DFT results

At the rVV10 level, hexagonal SbNbS₄ [No. 187] shows a near-Fermi-level density of states (DOS, window half-width ≈ 0.2 eV) of 0.725 states/eV per atom, a Voigt–Reuss–Hill shear modulus of 15.63 GPa, a polycrystalline Young's modulus (Hill) of 41.91 GPa, an elastic constant C11 of 128.4 GPa, an elastic constant C12 of 45.98 GPa and an elastic constant C13 of 16.04 GPa.
According to GGA-PBEsol, InAlBi2 [Amm2] has a volume of 27.2 Å³/atom.
According to HSE06@PBE, orthorhombic GaSBr [No. 59] has a calculated direct band gap of 2.270 eV.
At the optB88-vdW level, tetragonal GaAlBi₂ [No. 115] shows a bulk elastic modulus of 36 GPa.
At the GGA-PBEsol level, rock-salt zinc telluride (remark: doubtful) shows a volume of 22.7 Å³/atom. Experiment gives ZnTe (F-43m) a volume of 28.22 Å³/atom (diffraction).
At the PET-OMat-S+D3(BJ) (machine-learned potential) level, orthorhombic Mo₂S₃Se [No. 25] (under biaxial strain of +3.6% in the (010) plane) shows a volume of 19.0 Å³/atom.
At the GGA-PBEsol level, tetragonal CsKMgSe₂ [No. 115] (pressure: 1.5 GPa) shows a volume of 31.7 Å³/atom.
According to r²SCAN, YInAlGaO6 [R3] (+0.5% biaxial strain in the (0001) plane) has an orientationally averaged effective hole mass (harmonic average) of 2.100 m0, an E_strained − E_unstrained of 0.734 meV/atom and a half-trace of the in-plane stress tensor (compression negative) of 2.208 GPa.
According to GGA-PBEsol, monoclinic In₂Ga₃AlAs₆ [No. 8] (under biaxial strain of +1% in the (001) plane) has a unit cell dimension a of 15.39 Å, a b-axis length of 4.132 Å, a c-axis lattice parameter of 9.712 Å, a theoretical density of 5.122 g cm⁻³, a ⟨d_NN⟩ of 2.487 Å and a shortest In–neighbor distance in the first coordination shell of 2.585 Å.
According to r2SCAN+D3(BJ), tetragonal InAlSb₂ [No. 115] (remark: without LO-TO splitting) has a highest optical phonon frequency at Γ of 317 1/cm.
At the PET-OMat-S (machine-learned potential) level, a freestanding sheet of gallium(II) sulfide (GaS) shows an average in-plane Young's modulus of the sheet of 74.89 N/m.
At the MACE-MPA-0 (machine-learned potential) level, Co4InBi [P-6m2] shows a lowest zone-center optical phonon frequency (negative if imaginary) of -60.69 1/cm.
According to PET-OMAD-S (machine-learned potential), tetragonal Cd₃SnTe₄ [No. 123] has an elastic constant C44 of 15.34 GPa, a Poisson's ratio from the Hill-averaged bulk and shear moduli of 0.303, a polycrystalline longitudinal sound velocity of 3.305 km s⁻¹, a transverse acoustic velocity v_T in polycrystalline form of 1.758 km s⁻¹ and a Debye temperature from elastic constants of 193.0 K.
According to LAK, tetragonal Ag₆InSi [No. 123] (under biaxial strain of +1.5% in the (001) plane) has a near-Fermi-level density of states (DOS, window half-width ≈ 0.2 eV) of 0.300 states/eV per atom.
At the SevenNet-l3i5 (machine-learned potential) level, rhombohedral Al₄HfZrC₅ [No. 160] (under biaxial strain of -1% in the (0001) plane) shows an E_strained − E_unstrained of 3.240 meV/atom and a half-trace of the in-plane stress tensor (compression negative) of -4.365 GPa.
According to rigid-ion Morse (force field), Mg4GeSiO8 [P3m1] (remark: without LO-TO splitting) has a highest optical phonon frequency at Γ of 887 1/cm.